Computed values

orthorhombic Pb<sub>2</sub>AlNbO<sub>6</sub> in Pmm2 by LDA → hole mass (harmonic mean over directions) 0.449 m_e
La2Y2N3F3 in Pm, +0.8% uniaxial strain along [001] by SevenNet-0 (machine-learned potential) → energy relative to the unstrained cell 0.258 meV/atom, uniaxial stress, positive in tension 0.596 GPa
orthorhombic TiHfS<sub>4</sub> in Cmmm by PET-OMAD-S (machine-learned potential) (remark: without LO-TO splitting) → highest zone-center phonon frequency 408 cm⁻¹
Ga2AlP2As in P3m1 by GGA-PBE (remark: doubtful) → static dielectric constant 12.9
orthorhombic TlInAsI in Fmmm by LDA → formation energy -0.25 eV per atom
trigonal SiGe in P-3m1, +3% biaxial strain in the (0001) plane by Tersoff (force field) → volume 22.3 Å³ per atom
Sn2S3Se in P21/m, -2.25% biaxial strain in the (001) plane, other dimensions held by PET-OMat-S+D3(BJ) (machine-learned potential) → energy relative to the unstrained cell 11.99 meV/atom, mean in-plane stress, positive in tension -3.823 GPa
CdZnTe2 in R3m by Stillinger-Weber (force field) (remark: without LO-TO splitting) → highest zone-center phonon frequency 265 cm⁻¹
HfZrTi2Si8 in Amm2, -2% biaxial strain in the (001) plane by PET-OMat-S (machine-learned potential) → energy relative to the unstrained cell 11.31 meV/atom, mean in-plane stress, positive in tension -6.023 GPa
TaNbN in P3m1 by revPBE → density of states within about 0.2 eV of the Fermi level 0.407 states/eV per atom, mean Fermi velocity 6.160 10⁵ m/s
wurtzite aluminum phosphide in P6<sub>3</sub>mc by PBEsol+D3(BJ) → computed band gap 1.83 eV [measured: AlP (F-43m): band gap 2.42 eV (298 K)]
trigonal ScGaN<sub>2</sub> in P3m1 by B3LYP → computed band gap 4.08 eV
aluminum nitride (AlN), -2.25% uniaxial strain along [11-20] by GGA-PBE → static dielectric constant 8.6 [measured: unstrained AlN (wurtzite, P63mc): static permittivity 9.14 (quoted from earlier experiment)]
WZ gallium arsenide by r²SCAN → formation energy -0.45 eV per atom [measured: GaAs (F-43m): formation enthalpy -71 kJ/mol (298 K)]
tetragonal vanadyl molybdate (VMoO<sub>5</sub>) in I4mm by PET-OMAD-S (machine-learned potential) → volume 16.3 Å³ per atom [measured: VMoO5 (P4/n): volume 13.30 Å³/atom (diffraction)]
In2Ga3AlN6 in Cm, +0.75% biaxial strain in the (100) plane by BLYP → mean electron effective mass 0.13 electron masses
B1 lithium hydride, -1% uniaxial strain along [111] by LDA → computed smallest direct gap 2.520 eV
tetragonal MnCoNi<sub>6</sub> in P4/mmm, -0.8% biaxial strain in the (001) plane by GGA-PBEsol → density of states within about 0.2 eV of the Fermi level 1.173 states/eV per atom, spin polarisation near the Fermi level -60.55 %, largest spin moment on one atom 3.195 μB, energy relative to the unstrained cell 1.176 meV/atom, mean in-plane stress, positive in tension -2.296 GPa
orthorhombic Ni<sub>2</sub>OSBr<sub>2</sub> in Pmm2, at 4.5 GPa by LDA → volume 15.9 Å³ per atom
SnReS2Se2 in P3m1 by LDA (remark: doubtful: it includes the strain energy of another functional's geometry) → formation energy -0.21 eV per atom
tetragonal AlSi<sub>2</sub>NbO<sub>8</sub> in I-4m2 by r²SCAN (remark: doubtful: it includes the strain energy of another functional's geometry) → formation energy -2.96 eV per atom
ζ′-Ag<sub>2</sub>Ga, +1% biaxial strain in the (0001) plane by GGA-PBE → energy relative to the unstrained cell 1.554 meV/atom, mean in-plane stress, positive in tension 1.509 GPa
rhombohedral zinc metastannate (ZnSnO<sub>3</sub>) in R32, -2% biaxial strain in the (0001) plane by MACE-MPA-0 (machine-learned potential) → volume 11.6 Å³ per atom
SnGeBi<sub>4</sub>Te<sub>8</sub>, 2D sheet by PBEsol+D3(BJ) (remark: doubtful) → ionization potential 5.17 eV